## KGa [Pnma]
PBEsol results
atomic volume: 35 Å^3/atom

## Co₂Ru₄Ge₂Si [Amm2]
PET-OMat-S (machine-learned potential) results
atomic volume: 13 Å^3/atom

## ordered Y₃Mg₁.₅Zn₀.₅Ga [Cm]
PBEsol results
atomic volume: 24 Å^3/atom

## NaCdAs [F-43m]
LDA results
atomic volume: 22 Å^3/atom
lab value: NaCdAs (Pnma): volume 22.71 Å³/atom (diffraction)

## Sr₂HfTe₄ [Pbam]
MACE-MPA-0 (machine-learned potential) results
atomic volume: 35 Å^3/atom

## ZrGe [Cmcm]
PET-MAD-S 1.6 (machine-learned potential) results
atomic volume: 19 Å^3/atom

## La₂Zr₃Zn₂ [R3m]
MACE-MPA-0 (machine-learned potential) results
atomic volume: 25 Å^3/atom

## Ti₂Co₃NiSi₂Ge₂ [C2]
PBEsol results
atomic volume: 13 Å^3/atom

## K₄HgP₂ [R3̄m]
PBEsol results
atomic volume: 35 Å^3/atom
lab value: volume 35.78 Å³/atom (diffraction)

## La₂PtNiZn₄ [Amm2]
PET-OMat-S (machine-learned potential) results
atomic volume: 20 Å^3/atom

## Ir6Rh6TiAl3 [Fmm2]
HSE06 results
atomic volume: 14 Å^3/atom

## CaAgCu₄ [I4̄m2]
TM results
atomic volume: 15 Å^3/atom

## TiNb₂Ge₆ [C222]
r2SCAN results
atomic volume: 16 Å^3/atom

## Mn₂Fe₄Ni [Imm2]
MEAM (force field) results
atomic volume: 12 Å^3/atom

## BeZn3Te4 [I-42m]
r²SCAN+D3(BJ) results
atomic volume: 26 Å^3/atom

## SrMg5Te6 [C2/m]
PBEsol results
atomic volume: 27 Å^3/atom